First-principles data

SrZn2In in F-43m, on the lattice of SrMg2In; DFT (r2SCAN); lowest zone-center optical phonon frequency (negative if imaginary): 18.18 cm-1
BaHgS<sub>2</sub> in R-3m; SCAN (remark: doubtful: it includes the strain energy of another functional's geometry); enthalpy of formation: -1.33 eV atom⁻¹
Ga<sub>5</sub>N<sub>4</sub>Sb in I-4m2; MACE-MPA-0 (machine-learned potential) (remark: doubtful: it relaxed to a cell whose proportions differ from the given one's by over 8%); bulk modulus K: 81 GPa
BaI<sub>2</sub> in I4/mmm; rVV10; volume: 47.3 Å³/atom [observed: BaI2 (Pnma): volume = 42.18 Å³/atom (diffraction)]
K5AuI4 in C2/m; evGW@r2SCAN; calculated min. direct gap: 6.290 eV
Ba<sub>2</sub>LuPO<sub>6</sub> in Fm-3m, under biaxial strain of -0.8% in the (001) plane; DFT (r2SCAN); calculated band-gap energy: 5.28 eV
SrLi<sub>2</sub>Al<sub>3</sub> in P6/mmm; HISS; average DOS within approximately ±0.2 eV of the Fermi level: 0.319 states/eV per atom
YRuIrSi<sub>2</sub> in I-4m2; DFT (PBEsol); average DOS within approximately ±0.2 eV of the Fermi level: 0.317 states/eV per atom; Voigt–Reuss–Hill shear modulus: 103.1 GPa; Hill-averaged Young's modulus: 259.5 GPa; C11: 314.9 GPa; C12: 134.4 GPa; C13: 106.7 GPa